spinel CuIn5S8 was studied in HSE06 with spin-orbit coupling, where its theoretical band gap Eg equals 1.15 eV. In experiments on CuIn5S8 (alloy, Fd-3m), the band gap is 1.5 eV (optical gap).